[DFT (PBEsol)] tetragonal WCoNi2Ge2 [P4mm]: calculated Eg = 0.00 eV
[LDA (VWN)] tetragonal UCuP2 [I4/mmm]: calculated Eg = 0.00 eV
[TM] orthorhombic BaAgNaSe2 [Cmme]: calculated Eg = 1.26 eV
[HSE06+D3(BJ)] triclinic C6H12N2S4 [P-1], at 1 GPa: calculated Eg = 1.19 eV
[hybrid DFT (HSE06)] monoclinic K2LiAgPbO4 [Cm], on the lattice of K2NaLiPbO4: calculated Eg = 1.58 eV
[HSE06+D3] triclinic C10H6Te2 [P-1], -1.2% biaxial strain in the (001) plane: calculated Eg = 2.72 eV
[DFT (r2SCAN)] monoclinic AgAuGeO2 [C2/c], on the lattice of AgAuSnO2: calculated Eg = 1.57 eV
[DFT (PBEsol)] tetragonal ZnY2GeN4 [I-42m]: calculated Eg = 0.62 eV
[hybrid DFT (HSE06)] tetragonal Ni2InSn3 [P4_2/mcm]: calculated Eg = 0.00 eV
[HSE06+D3] cubic Kr [Fm-3m]: calculated Eg = 8.65 eV [observed: Kr (solid, Fm-3m): band gap 11.7 eV (20 K, optical absorption)]
[hybrid DFT (HSE06)] tetragonal ScZrTaO6 [P4_2nm]: calculated Eg = 4.90 eV
[hybrid DFT (HSE06)] hexagonal CoReAs2 [P6_3/mmc]: calculated Eg = 0.00 eV
[DFT (PBEsol)] CdHg2S2Se [R3m]: calculated Eg = 0.00 eV
[hybrid DFT (HSE06)] Ca3Ta2O3Se4 [P63], on the lattice of Ca3Ta2O3S4: calculated Eg = 0.00 eV
[PBEsol+DMFT] orthorhombic NbFePd4 [Cmmm]: calculated Eg = 0.00 eV
[HSEsol] Mg4SiGe3P2As6 [P1], +1.5% uniaxial strain along [001]: calculated Eg = 1.75 eV
[TPSSh] tetragonal Ba5As2OSe [P4/mmm]: calculated Eg = 1.16 eV
[PBEsol+DMFT] tetragonal Co2AgAl [P4/mmm]: calculated Eg = 0.00 eV
[hybrid DFT (HSE06)] hexagonal BaRh2Sn [P6_3/mmc], -1% biaxial strain in the (10-10) plane: calculated Eg = 0.00 eV
[hybrid DFT (HSE06)] HfMo2SnS8 [P2/m], at 4 GPa: calculated Eg = 0.00 eV
[DFT (PBEsol)] monoclinic Ba2BiTaO6, +2% uniaxial strain along [100], other dimensions held: calculated Eg = 2.45 eV [observed: Ba2BiTaO6 (R-3): band gap 3.2 eV (film, 40 nm, optical absorption)]
[HSE06+D3] W2TiS5Te [Cm]: calculated Eg = 0.75 eV
[hybrid DFT (HSE06)] hexagonal BiF3 [P6_3/mmc]: calculated Eg = 6.78 eV
[LC-ωPBE] triclinic Cu3AgSn2S4Se2 [P1]: calculated Eg = 5.16 eV
[HSE12s] trigonal PdCo2PtIn2 [P3m1]: calculated Eg = 0.00 eV
[HSEsol+SOC] CsInCuSe2 [Cmme]: calculated Eg = 0.00 eV
[r2SCAN+SOC] W6Cu7 [R-3m], +3% uniaxial strain along [1-100]: calculated Eg = 0.00 eV
[DFT (r2SCAN)] Cs2AgCuBr6 [I4/mmm], +3% biaxial strain in the (001) plane, other dimensions held: calculated Eg = 0.23 eV
[DFT (PBEsol)] PdPtGe [P63mc], +1.2% biaxial strain in the (0001) plane: calculated Eg = 0.00 eV
[hybrid DFT (HSE06)] rhombohedral Al4B3N6P [R3m]: calculated Eg = 0.94 eV
[DFT-LDA] hexagonal Mn4SnSb3 [P-6m2], spins up-up-down: calculated Eg = 0.00 eV
[rVV10] hexagonal GeHBr3 [P6_3]: calculated Eg = 2.74 eV